{"compound": "IrAl2", "space_group": "P4/mmm", "method": "rev-vdW-DF2", "calculated VBM–CBM gap [eV]": 0.00}
{"compound": "BaCd2P2", "space_group": "P-3m1", "method": "HSEsol", "calculated VBM–CBM gap [eV]": 1.53, "experiment": "band gap = 1.46 eV (powder, photoluminescence)"}
{"compound": "GePb2C2Sn", "space_group": "P3m1", "method": "PBE", "calculated VBM–CBM gap [eV]": 0.00}
{"compound": "CdTe (cadmium telluride)", "space_group": "P6422", "method": "HSE06@PBE", "remark": "doubtful: the step to a band edge, which was taken from another method's bands, may not hold here", "calculated VBM–CBM gap [eV]": 0.83, "experiment": "CdTe (cubic, F-43m): band gap = 1.44 eV (direct)"}
{"compound": "GaAl7As4Sb4", "space_group": "Cm", "method": "MS2", "calculated VBM–CBM gap [eV]": 0.81}
{"compound": "MnRh2Lu", "space_group": "Fm-3m", "system": "keeping the MnRh2Ti lattice", "method": "PBEsol", "calculated VBM–CBM gap [eV]": 0.00}
{"compound": "InBiO2", "space_group": "P63/mmc", "method": "HSEsol", "calculated VBM–CBM gap [eV]": 0.00}
{"compound": "WTe2 (tungsten ditelluride)", "system": "nanosheet, uniaxial ΔL/L0 = -1.6% along the in-plane direction orthogonal to a shortest lattice vector", "method": "HSE06@PBE", "remark": "doubtful: the step to a band edge, which was taken from another method's bands, may not hold here", "calculated VBM–CBM gap [eV]": 1.70}
{"compound": "cubic lanthanum aluminate", "space_group": "Pm-3m", "system": "+2% isotropic strain within the (001) plane", "method": "HSE06@PBE", "calculated VBM–CBM gap [eV]": 4.74, "experiment": "unstrained LaAlO3 (amorphous): band gap = 5.6 eV"}
{"compound": "wurtzite aluminum antimonide", "space_group": "P63mc", "system": "[0001] axis strained uniaxially by -2.25%", "method": "LDA", "calculated VBM–CBM gap [eV]": 0.71, "experiment": "unstrained AlSb (zincblende, F-43m): band gap = 1.6 eV (0 K)"}
{"compound": "HfVO4", "space_group": "Cmmm", "system": "[100] axis strained uniaxially by +1.6%", "method": "PBEsol", "calculated VBM–CBM gap [eV]": 0.00}
{"compound": "HfZr2WC4", "space_group": "Cm", "system": "[001] axis strained uniaxially by +0.5%", "method": "PBEsol", "calculated VBM–CBM gap [eV]": 0.00}